Q: What does rigid-ion Morse (force field) give for ZnO (+1% [1-100] uniaxial strain)?
A: The energy relative to the unstrained cell is 0.382 meV/atom and the uniaxial stress, positive in tension is 1.060 GPa.

Q: What does GFN1-xTB (tight binding) give for In$_{6}$P$_{4}$SbAs (#8) ((010) in-plane biaxial strain of +3%)?
A: The energy relative to the unstrained cell is 14.89 meV/atom and the mean in-plane stress, positive in tension is 2.816 GPa.

Q: What does WC give for BaPd$_{2}$P$_{4}$ (#139)?
A: The volume is 19.7 Å³ per atom.

Task: estimate the DFT (LDA) result for Ni$_{8}$Sn (#139) (remark: doubtful).
Answer: volume 10.9 Å³ per atom

Q: What does HSE06+D3 give for LuHBr$_{2}$ (#194)?
A: The volume is 21.5 Å³ per atom.

Task: estimate the DFT (r2SCAN) result for Ir$_{2}$PdMg$_{3}$ (#65).
Answer: volume 15.0 Å³ per atom

Task: estimate the hybrid DFT (HSE06) result for Ba2SrMgS4 (Cmmm).
Answer: calculated band gap 3.12 eV

Q: What does DFT-PBEsol give for HfWRuC (#187)?
A: The bulk modulus is 265 GPa.

Task: estimate the DFT (r2SCAN) result for PtPdSi (P4/nmm).
Answer: density 12.54 g/cm³, mean distance to the nearest neighbour 2.351 Å, lattice constant a 3.740 Å, lattice constant c 6.240 Å and mean distance from the Pd site to its 12 nearest neighbours 2.702 Å

Task: estimate the DFT (r2SCAN) result for wurtzite CdO ((10-10) biaxial strain, ε$_{∥}$ = +4.5%, ε$_{⊥}$ = 0).
Answer: lowest optical phonon at the zone centre (negative if imaginary) 63.21 cm⁻¹

Task: estimate the DFT-PBEsol result for Si$_{2}$Ge$_{3}$C (#44) ((001) biaxial strain, ε$_{∥}$ = +1%, ε$_{⊥}$ = 0).
Answer: calculated band gap 0.00 eV

Q: What does hybrid DFT (HSE06) give for HfGeO$_{4}$ (#65)?
A: The volume is 10.8 Å³ per atom.
In the lab, HfGeO4 (I41/a) shows a volume of 10.34 Å³/atom (diffraction).